DFT results

## ordered CuIn$_{0.5}$Ga$_{0.5}$S$_{2}$ (#82)
r²SCAN results
heat of formation: -0.69 eV atom⁻¹

## Mg2YSi2 (P4/mmm), +1.6% biaxial strain in the (001) plane
r²SCAN results
mean density of states in a window of roughly ±0.2 eV centred on E$_{F}$: 0.307 states/eV per atom
E$_{strained}$ − E$_{unstrained}$: 5.397 meV/atom
mean in-plane stress σ$_{∥}$ (positive = tensile): 2.568 GPa

## CrAs$_{2}$ (#12), +4.5% [001] uniaxial strain
LDA (VWN) results
mean density of states in a window of roughly ±0.2 eV centred on E$_{F}$: 0.416 states/eV per atom

## SrPdAuAg (#119)
r²SCAN results
mass per unit volume: 10.03 g cm⁻³
average nearest-neighbor distance: 3.066 Å
unit-cell edge length a: 4.393 Å
c: 8.556 Å
⟨d$_{NN}$⟩ (Sr site, 12-fold coordination): 3.080 Å

## AgVO3 (R-3c), on the lattice of AgTaO3
r²SCAN results
remark: doubtful: so small a gap may close between the k-points
calculated energy band gap: 0.06 eV

## YAg2Ga2 (I4/mmm)
PET-MAD-S 1.6 (machine-learned potential) results
modulus of rigidity (Hill average): 26.24 GPa
VRH Young's modulus: 71.80 GPa
c$_{11}$: 102.3 GPa
c$_{12}$: 87.71 GPa
c$_{13}$: 77.06 GPa
c$_{33}$: 130.3 GPa

## ordered Mg$_{0.5}$Zn$_{0.25}$Cd$_{0.25}$O (#82)
PBEsol results
calculated energy band gap: 1.47 eV

## Hg2ZnSSe2 (Imm2)
HLE16 results
remark: doubtful
reciprocal of the direction-averaged inverse hole effective mass: 0.273 m₀

## L12 MnPt$_{3}$ (#221), -1.6% isotropic strain within the (110) plane
r²SCAN results
softest optical mode frequency at q = 0 (negative if unstable): 117.4 cm⁻¹

## Ga$_{2}$Se$_{2}$Te (#109), +4.5% equibiaxial strain in (100), other strain components zero
BLYP results
calculated energy band gap: 0.86 eV

## rock-salt BaTe (Fm-3m), +0.75% biaxial strain in the (001) plane
r²SCAN results
mass per unit volume: 4.932 g cm⁻³
average nearest-neighbor distance: 3.524 Å
minimum distance from Ba to its nearest neighbors: 3.524 Å
distance from barium to the furthest atom in its first coordination sphere: 3.557 Å
strain along the (001) plane normal: -0.198 %
measured: unstrained BaTe (Fm-3m): density 5.13 g/cm³ (298 K)

## Pd3Ga2 (I4/mmm)
PBEsol+DMFT results
maximum long-time d-shell magnetic moment in the paramagnetic phase: 0.012 Bohr magnetons
largest unscreened (instantaneous) d-shell local moment: 0.727 Bohr magnetons
mass enhancement factor: 1.021

## PtTe (#166)
rVV10 results
cell volume per atom: 24.4 Å3/atom
measured: volume 22.65 Å³/atom (diffraction)

## InGa$_{2}$TeSe$_{2}$ (#156), +1.2% isotropic strain within the (0001) plane
HSE06+D3(BJ) results
calculated E$_{g}$ (direct): 0.673 eV
E$_{strained}$ − E$_{unstrained}$: 2.416 meV/atom
mean in-plane stress σ$_{∥}$ (positive = tensile): 1.179 GPa

## BeZnSe$_{2}$ (#115)
HSE06+BSE results
BSE refractive index at 589 nm: 2.712

## Ba$_{2}$LaNbO$_{6}$ (#87), +0.8% [100] uniaxial strain
PBEsol results
cell volume per atom: 15.8 Å3/atom
measured: unstrained Ba2LaNbO6 (C2/m): volume 16.10 Å³/atom (diffraction)

## HfTiAgCu (#99)
LDA results
cell volume per atom: 15.8 Å3/atom

## SrMgPdGe$_{2}$ (#119), under +3% shear between [100] and [001]
PET-OMat-S (machine-learned potential) results
E$_{strained}$ − E$_{unstrained}$: 2.607 meV/atom
shear stress σ$_{s}$: 1.323 GPa

## half-Heusler TiIrAs (F-43m)
PBEsol results
reciprocal of the direction-averaged inverse hole effective mass: 0.419 m₀
modulus of rigidity (Hill average): 66.34 GPa
VRH Young's modulus: 177.9 GPa
c$_{11}$: 251.4 GPa
c$_{12}$: 154.1 GPa

## Ca2Zn2GeSn (P-6m2), on the lattice of Sr2Zn2GeSn
SCAN+rVV10 results
calculated energy band gap: 0.00 eV

## Pb$_{2}$CdS$_{2}$Se (#164)
PBEsol results
softest optical mode frequency at q = 0 (negative if unstable): 50.54 cm⁻¹

## AcScTeO6 (P312), -2% uniaxial strain along [0001]
PBEsol+D3(BJ) results
E$_{strained}$ − E$_{unstrained}$: 1.885 meV/atom
axial stress under uniaxial loading (tensile positive): -2.083 GPa

## TiNi$_{2}$ (#227)
PET-OMAD-S (machine-learned potential) results
cell volume per atom: 12.1 Å3/atom

## ScRhNiCu (#216)
HISS results
calculated energy band gap: 0.00 eV

## SO2 (P1), at 2 GPa
r2SCAN+D3(BJ)-ATM results
cell volume per atom: 15.4 Å3/atom
measured: SO2 (Aea2) at ambient pressure: volume 18.45 Å³/atom (143 K, diffraction)

## BaSb$_{2}$O$_{6}$ (#123), +1% isotropic strain within the (001) plane
PBEsol results
remark: without LO-TO splitting
ω$_{max}$(Γ): 852 cm⁻¹

## GaAl$_{2}$P$_{3}$ (#119), +1% isotropic strain within the (001) plane
PBEsol results
cell volume per atom: 20.5 Å3/atom

## Ag2ZrCl6 (R-3), -2% biaxial strain in the (0001) plane
PET-MAD-S 1.6+D3(BJ) (machine-learned potential) results
E$_{strained}$ − E$_{unstrained}$: 2.285 meV/atom
mean in-plane stress σ$_{∥}$ (positive = tensile): -0.766 GPa

## Na$_{3}$ScP$_{2}$O$_{8}$ (#12)
SevenNet-0+D3(BJ) (machine-learned potential) results
bulk modulus: 75 GPa

## Ta2FeCoPt4 (Cmmm), on the lattice of Ta2FeCoNi4
PBEsol results
remark: without LO-TO splitting
ω$_{max}$(Γ): 333 cm⁻¹

## Cs$_{2}$KTlF$_{4}$ (#8)
r²SCAN results
heat of formation: -2.60 eV atom⁻¹

## RuPd$_{2}$NiGe$_{2}$ (#115), +1.5% [001] uniaxial strain
r²SCAN results
cell volume per atom: 14.4 Å3/atom